* Co2Ni5 (space group Immm, no. 71): PET-OMat-S (machine-learned potential) lowest zone-centre optic mode frequency (negative when imaginary) 92.38 1/cm
* AgAlSeS (space group I212121, no. 24), -1% isotropic strain within the (001) plane: DFT (PBEsol) computed lowest direct bandgap 1.468 eV
* WZ indium monophosphide: DFT (r2SCAN) bulk modulus B0 68 GPa; vs lab value: InP (F-43m): bulk modulus = 73 GPa
* wurtzite ZnO (space group P63mc): PBE+D3(BJ) volume per atom 12.2 Å^3/atom; vs lab value: volume = 11.80 Å³/atom (diffraction)